Calculated properties

crystal & symmetry & theory & result & experiment \\
\hline
CaThTa₂O₈ & P2, monoclinic & r²SCAN & average volume per atom 13.0 Å3/atom & - \\
Cs3RbBr4 & Im-3m & HSEsol & theoretical minimum direct band gap 5.37 eV; ρ_calc 4.46 g/cm^3; decomposition energy ΔE_d (compound minus competing phases) 18 meV/atom & - \\
K₂Mn₂CrS₄ & Ibam, orthorhombic & r2SCAN+rVV10 & ρ_calc 3.03 g/cm^3; cohesive energy E_c 3.95 eV per atom & - \\
CsPt2S3 & R-3m & PBE & average volume per atom 26.9 Å3/atom & - \\
Sr₄O(PO₄)₂ & I4̄2m, tetragonal & r²SCAN & heat of formation -3.05 eV per atom & - \\
LiAgGa₂Te₄ & I4̄, tetragonal & r²SCAN & total magnetic moment per atom 0.00 μB per atom & - \\
RbNa3Pt2C4 & P-3m1 & r2SCAN+rVV10 & bulk modulus K 50 GPa & - \\
LiVTc2O6 & R3 & r²SCAN & heat of formation -2.00 eV per atom & - \\
CsAuO & I4/mmm & HSE06+D3 & average volume per atom 25.6 Å3/atom & volume = 26.54 Å³/atom (diffraction) \\
NO3Br & Cmc21 & vdW-DF2 & heat of formation -0.05 eV per atom & - \\
gold(I) iodide (AuI) & P4₂/ncm, tetragonal & r2SCAN+D3 & theoretical minimum direct band gap 2.11 eV & - \\
VCo₃Be₂ & P3̄m1, trigonal & PBEsol & heat of formation -0.34 eV per atom & - \\